Computed values

[PBEsol] copper (Cu): elastic constant C44 = 91.67 GPa, Poisson's ratio (Hill average) = 0.341, longitudinal speed of sound in a polycrystal = 5.110 km/s, transverse speed of sound in a polycrystal = 2.511 km/s, elastic Debye temperature = 373.5 K; vs experimental value: C44 75.4 GPa (fcc), Poisson's ratio 0.36 (>99.95% purity), longitudinal speed of sound 5.01 km/s (approximate), transverse speed of sound 2.326 km/s (fcc, resonant ultrasound spectroscopy), Debye temperature 340 K (approximate value)
[r2SCAN] rhombohedral AgCu2Al in R3m, at 6 GPa: lattice constant a = 4.194 Å, lattice constant c = 20.65 Å, density = 8.295 g/cm³, mean distance to the nearest neighbour = 2.503 Å, shortest distance from Cu to its first shell of neighbours = 2.403 Å, longest distance from Cu to its first shell of neighbours = 3.081 Å
[r2SCAN] monoclinic Ta8Nb2C5 in C2/m, +3% uniaxial strain along [100]: density of states within about 0.4 eV of the Fermi level = 0.287 states/eV per atom
[r2SCAN] pyrite copper disulfide, -3% uniaxial strain along [111]: volume = 15.9 Å³/atom; vs experimental value: unstrained CuS2 (Pa-3): volume 16.17 Å³/atom (diffraction)
[SevenNet-l3i5 (machine-learned potential)] gold (Au), at 2 GPa: volume = 17.9 Å³/atom; vs experimental value: Au (Fm-3m) at ambient pressure: volume 16.96 Å³/atom (diffraction)
[WC] hexagonal Nb3Se4 in P6_3/m, on the lattice of Nb3Te4: density of states within about 0.4 eV of the Fermi level = 0.678 states/eV per atom
[PBEsol] HfZr2TiO8 in C222, +3% shear strain between [010] and [100] (remark: without LO-TO splitting): highest zone-center phonon frequency = 811 cm-1
[HSE06] tetragonal Pb2TiTaO6 in P4/mmm, +1% uniaxial strain along [100] (remark: doubtful): net magnetic moment = 0.00 μB/atom
[r2SCAN+rVV10] cubic perovskite lanthanum aluminate, +1.6% biaxial strain in the (001) plane: volume = 11.0 Å³/atom; vs experimental value: unstrained LaAlO3 (Pm-3m): volume 11.11 Å³/atom (diffraction)
[PBEsol] hexagonal copper(I) bromide (CuBr) in P6_3mc: energy relative to the Pa-3 structure = -33.59 meV/atom
[revTPSS] tetragonal Cu2Cr2PAs in P4mm, +5.4% shear strain between [110] and [001]: density of states within about 0.2 eV of the Fermi level = 0.403 states/eV per atom, spin polarisation near the Fermi level = 0.05 %, largest spin moment on one atom = 2.669 μB
[GFN1-xTB (tight binding)] Co3NiSi8 in C2/m, -1% uniaxial strain along [010]: volume = 13.9 Å³/atom
[r2SCAN] InGaAs2 in P3m1: volume = 25.6 Å³/atom
[PBE] tetragonal Ga2AlP3 in I-4m2, -0.8% biaxial strain in the (001) plane: volume = 20.7 Å³/atom
[r2SCAN] monoclinic CuZnO2 in C2/m: density = 7.050 g/cm³, mean distance to the nearest neighbour = 2.095 Å, lattice constant a = 9.958 Å, lattice constant b = 3.008 Å, lattice constant c = 5.150 Å, β of the conventional cell = 100.6 °
[r2SCAN+D3(BJ)] trigonal Hf3Ta2Se8Te2 in P3m1, at 2 GPa: lattice constant a = 3.637 Å, lattice constant c = 30.83 Å, density = 8.391 g/cm³, mean distance to the nearest neighbour = 2.648 Å, shortest distance from Ta to its first shell of neighbours = 2.614 Å, longest distance from Ta to its first shell of neighbours = 2.615 Å
[SevenNet-l3i5 (machine-learned potential)] Ga3Al2As4Sb in R3m, +2.4% biaxial strain in the (0001) plane: energy relative to the unstrained cell = 10.01 meV/atom, mean in-plane stress, positive in tension = 2.593 GPa
[PBEsol] orthorhombic ZrSi2O6 in C222, -4.5% biaxial strain in the (100) plane: energy relative to the unstrained cell = 30.00 meV/atom, mean in-plane stress, positive in tension = -5.872 GPa
[MACE-MPA-0 (machine-learned potential)] orthorhombic NbW2Al6 in C222 (remark: without LO-TO splitting): highest zone-center phonon frequency = 326 cm-1
[LDA] 1T-platinum diselenide, +3% biaxial strain in the (0001) plane, other dimensions held: lowest optical phonon at the zone centre (negative if imaginary) = 160.3 cm⁻¹
[PBE+D3(BJ)] MoNbS2Se2 in P-6m2: density = 5.958 g/cm³, mean distance to the nearest neighbour = 2.498 Å, lattice constant a = 3.275 Å, lattice constant c = 12.33 Å, mean distance from the Nb site to its 6 nearest neighbours = 2.566 Å
[rigid-ion Morse (force field)] rutile germanium dioxide, -4.5% uniaxial strain along [001], other dimensions held: energy relative to the unstrained cell = 38.43 meV/atom, uniaxial stress, positive in tension = -30.71 GPa
[PBE] orthorhombic Pt2GeSi in Pmc2_1: formation energy = -0.54 eV/atom
[PBEsol] tetragonal Na3CuO3 in P4_2/mnm, -0.75% biaxial strain in the (110) plane (remark: doubtful): mean electron effective mass = 2.77 m_e